{"formula": "CaHgAs", "sg": "P63/mmc", "xc": "PET-MAD-S 1.6 (machine-learned potential)", "average volume per atom [Å3/atom]": 24.2}
{"formula": "CaCd2AsBi", "sg": "P3m1", "case": "on the lattice of CaMg2AsBi", "xc": "PW91", "average DOS within approximately ±0.2 eV of the Fermi level [states/eV per atom]": 0.046}
{"formula": "3R-tungsten disulphide", "sg": "R3m", "case": "-1.5% biaxial strain in the (0001) plane", "xc": "GFN1-xTB (tight binding)", "conduction-band effective mass [m_0]": 0.75}
{"formula": "In3Al4P5As2", "sg": "Cm", "case": "+1.2% shear strain between [001] and [010]", "xc": "PBE", "calculated band gap Eg [eV]": 1.14}
{"formula": "Nb3Si3C5", "sg": "Cm", "xc": "PET-OMat-S (machine-learned potential)", "E_f [eV/atom]": 0.14}
{"formula": "MoVS2Se2", "sg": "P-6m2", "xc": "r2SCAN", "average DOS within approximately ±0.2 eV of the Fermi level [states/eV per atom]": 0.274, "electron spin polarization in an energy window around EF [%]": -45.36, "max. atomic spin moment ms [μB]": 0.972}
{"formula": "Cd4Zn2S5Te", "sg": "P3m1", "xc": "vdW-DF-cx+U", "directionally averaged hole effective mass (harmonic mean) [m_0]": 0.272}
{"formula": "rutile-type tantalum dioxide", "case": "-0.5% biaxial strain in the (001) plane", "xc": "PBE", "average DOS within approximately ±0.2 eV of the Fermi level [states/eV per atom]": 0.417, "elastic strain energy [meV atom⁻¹]": 0.768, "average in-plane normal stress (+ tensile, − compressive) [GPa]": -2.017}
{"formula": "greenockite (cadmium sulphide)", "xc": "PBE", "remark": "without LO-TO splitting", "highest Γ-point phonon frequency [1/cm]": 281, "lab value": "CdS (F-43m): highest zone-centre phonon = 246 cm⁻¹ (film, 4.1 nm, 100 K, in situ resonant Raman)"}
{"formula": "NaAgO4", "sg": "P2/m", "xc": "PBE+D3(BJ)", "remark": "doubtful: the average over energy may be far from the value at the Fermi level itself, and can even change the other way", "average DOS within approximately ±0.2 eV of the Fermi level [states/eV per atom]": 0.665}
{"formula": "Sn4Si3C", "sg": "Pm", "xc": "revTPSS", "average volume per atom [Å3/atom]": 21.5}
{"formula": "Fe2Co2PdNi3", "sg": "Pmm2", "case": "+3% biaxial strain in the (001) plane", "xc": "PBEsol", "average volume per atom [Å3/atom]": 11.4}
{"formula": "TaAs", "sg": "P63mc", "xc": "MACE-MPA-0 (machine-learned potential)", "average volume per atom [Å3/atom]": 18.7}
{"formula": "GaBNP", "sg": "P3m1", "xc": "PBEsol", "calculated minimum direct band gap [eV]": 0.439}
{"formula": "HfMoN2", "sg": "P-6m2", "xc": "WC", "E_f [eV/atom]": -1.27}
{"formula": "ZrRuN2", "sg": "R-3m", "case": "+3.6% shear strain between [0001] and [1-100]", "xc": "PBEsol", "mean nearest-neighbor separation [angstrom]": 2.142, "shortest bond length from Ru to its first coordination sphere [angstrom]": 2.119, "first-shell Ru bond distance (max.) [angstrom]": 2.164}
{"formula": "Na2V3SeO8", "sg": "R-3m", "xc": "PBE+U", "E_f [eV/atom]": -2.09}
{"formula": "RhCo2", "sg": "P-3m1", "case": "+2% biaxial strain in the (0001) plane", "xc": "PBEsol", "relative change in the (0001) interplanar spacing [%]": -1.318}
{"formula": "Co6ZnGeC2", "sg": "P4/mmm", "case": "+0.8% biaxial strain in the (001) plane", "xc": "PBE", "remark": "doubtful", "average DOS within approximately ±0.2 eV of the Fermi level [states/eV per atom]": 0.580}
{"formula": "AlZr", "sg": "P-6m2", "xc": "r2SCAN", "calculated band gap Eg [eV]": 0.00, "lab value": "AlZr (Cmcm): band gap = 0 eV (metallic, no gap)"}
{"formula": "hafnium mononitride", "sg": "P63/mmc", "case": "-2% biaxial strain in the (0001) plane", "xc": "LDA", "average DOS within approximately ±0.2 eV of the Fermi level [states/eV per atom]": 0.278}
{"formula": "ordered Mg0.25Zn0.75O", "sg": "Pc", "xc": "BLYP", "total energy with respect to the Cc-ordered phase [meV atom⁻¹]": 0.051}
{"formula": "ordered Sn0.25Si0.25Ge0.5", "sg": "R3m", "xc": "SCAN", "average DOS within approximately ±0.2 eV of the Fermi level [states/eV per atom]": 0.030}
{"formula": "In2CdF4", "sg": "I4/mmm", "case": "on the lattice of In2FeF4", "xc": "HSE06", "calculated band gap Eg [eV]": 3.00}